DFT results

When HgO (P3221) (-1% uniaxial strain along [11-20]) is calculated with HSE06+D3, the calculated electronic band gap is 2.65 eV. As measured, unstrained HgO (Pnma) has a band gap of 2.2 eV (at an unstated temperature).
We ran vdW-DF on CuAs2O6 (P-1, triclinic) (uniaxially strained by -1.6% along [010]) and found that its calculated electronic band gap is 0.73 eV.
When Pb4GeSTe4 (I4mm) is calculated with HSE06, the calculated electronic band gap is 0.69 eV.
We ran WC on NbFe6Ir (P4/mmm) and found that its calculated electronic band gap is 0.00 eV.
When SrCu2O4 (I41/a, tetragonal) (shear strain of +1.2% between the [110] and [001] directions) is calculated with r2SCAN, the mean nearest-neighbour distance is 1.939 Å, the shortest bond length from Sr to its first coordination sphere is 2.539 Å and the longest Sr–X distance (X = first-shell neighbor) is 2.610 Å.
We ran PET-OMat-S (machine-learned potential) on MgZn3STe3 (Amm2, orthorhombic) (uniaxially strained by +1% along [100]) and found that its volume per atom is 28.5 Å³ per atom.
We ran MACE-MPA-0 (machine-learned potential) on Co3Cu3Sn2 (Pm, monoclinic) (remark: doubtful: it relaxed to a cell whose proportions differ from the given one's by over 8%) and found that its formation enthalpy is 0.06 eV per atom.
We ran HSE12s on La2Bi4O9 (C2, monoclinic) and found that its calculated electronic band gap is 2.50 eV.
When ZnSnHg4S2Se4 (Cm, monoclinic) is calculated with HSE06, the calculated electronic band gap is 1.15 eV.
We ran GAM on Pb2CdSn3S6 (C2/m, monoclinic) (remark: doubtful) and found that its conduction-band effective mass is 0.22 m_0.
When V2ReAl (P42/mmc, tetragonal) is calculated with r2SCAN, the formation enthalpy is -0.37 eV per atom.
When TiMnIr6 (P-6m2) is calculated with TPSS, the average DOS within approximately ±0.2 eV of the Fermi level is 0.791 states/eV per atom, the spin polarization around the Fermi energy is 37.19 % and the maximum local spin moment is 2.288 μB.
We ran HSE12s on Zr2WC2 (P4/mbm, tetragonal) (remark: without LO-TO splitting) and found that its highest phonon wavenumber at q = 0 (without LO–TO splitting) is 577 cm^-1.
We ran r2SCAN on hexagonal dinickel silicide and found that its crystal density is 7.558 g/cc, its mean nearest-neighbour distance is 2.311 Å, its lattice parameter a is 3.872 Å, its lattice constant c is 4.923 Å and its avg. 1NN shell distance (Ni site) is 2.485 Å. When it is measured, the density is 7.91 g/cm³ (θ, hexagonal, high-temperature) and a = 3.805, c = 4.89 Å (Ni2In type, high-temperature θ form).
We ran rSCAN on Sr3GeO5 (P-43m, cubic) and found that its volume per atom is 16.6 Å³ per atom.
We ran rev-vdW-DF2 on GaAlS3 (Cmc21, orthorhombic) and found that its reciprocal of the direction-averaged inverse hole effective mass is 0.785 m_0.